According to HISS, BaFeCoP₂ [#22] has a computed E_gap of 0.00 eV.
According to DFT (PBEsol), Ir₂AgCu₃Al₂ [#160] (under biaxial strain of +2% in the (0001) plane, other dimensions fixed) has a computed E_gap of 0.00 eV.
According to DFT (PBEsol), Pu₃Ge [#99] has a computed E_gap of 0.00 eV.
In experiments on Hf2Ge (I4/mcm), the band gap is 0 eV (metallic, no gap). According to HSE12s+SOC, Hf₂Ge [#140] has a computed E_gap of 0.00 eV.
According to HLE16, CrAlF₆ [#148] has a computed E_gap of 1.90 eV.
At the HSE06 hybrid DFT level, InGaAl₃Sb₅ [#160] (R3m atomic arrangement with 21% mixed pairs) shows a computed E_gap of 0.84 eV.
At the r2SCAN meta-GGA level, Ag₄In₃Sb [#65] shows a computed E_gap of 0.00 eV.
According to HSE06 hybrid DFT, Ga₇N₆Sb [#160] has a computed E_gap of 0.00 eV.
According to HSE06 hybrid DFT, Eu₂Zn₇Al [#115] (uniaxial [110] strain of +2%) has a computed E_gap of 0.00 eV.
At the HSE06 hybrid DFT level, Ba₄Ni [#221] shows a computed E_gap of 0.00 eV.
According to DFT (PBEsol), Nb5Ir7 [Pmm2] (+2.4% uniaxial strain along [010]) has a computed E_gap of 0.00 eV.
At the HSE03 level, ethenetetracarbonitrile (C₆N₄) [#14] shows a computed E_gap of 3.00 eV.
At the HSE06 hybrid DFT level, BaZnMnO₄ [#42] shows a computed E_gap of 1.92 eV.
According to DFT (PBEsol), RbCo₂Se₂ [#139] (in the unit cell of CsCo₂Se₂) has a computed E_gap of 0.00 eV.
According to DFT-LDA, Ca₃Hg₂As₄ [#12] has a computed E_gap of 0.00 eV.
According to r2SCAN meta-GGA, Ta₂TiSiC₄ [#156] has a computed E_gap of 0.00 eV.